First-principles data

Task: estimate the DFT-r2SCAN result for Mo₂TaNbC₄ (Pmmm).
Answer: volume 10.8 Å3/atom

Task: estimate the DFT-r2SCAN result for Ti₂WC₂Si (P6₃mc).
Answer: volume 11.9 Å3/atom

Task: estimate the MS-PBEl result for Y₂CoPtB (P4/mmm).
Answer: volume 18.5 Å3/atom

Q: What does r²SCAN+D3(BJ)-ATM give for TaPt₈ (I4/mmm) (-0.8% [100] uniaxial strain)?
A: The volume is 15.3 Å3/atom.

Task: estimate the DFT-r2SCAN result for InAlN2 (R-3m).
Answer: volume 10.4 Å3/atom

Task: estimate the DFT-HSE06 result for Mg6NiPtPd4 (I4/mmm).
Answer: volume 15.4 Å3/atom

Q: What does PET-OMat-S (machine-learned potential) give for ZrInSe (P4/nmm)?
A: The volume is 22.1 Å3/atom.

Task: estimate the MS-PBEl result for PtAg₂Cu (Cmmm).
Answer: volume 15.2 Å3/atom

Q: What does rVV10 give for SnIn₂Te₄ (R3̄m)?
A: The volume is 32.9 Å3/atom.

Q: What does DFT-r2SCAN give for LiYF₄ (P4/mmm)?
A: The volume is 12.0 Å3/atom.
In the lab, LiYF4 (I41/a) shows a volume of 11.93 Å³/atom (diffraction).

Task: estimate the vdW-DF result for NiAu2CuSn2 (Immm) (at 8 GPa).
Answer: volume 17.9 Å3/atom

Q: What does HSEsol+SOC give for Ca₂PdZn₃ (R3̄m)?
A: The volume is 19.1 Å3/atom.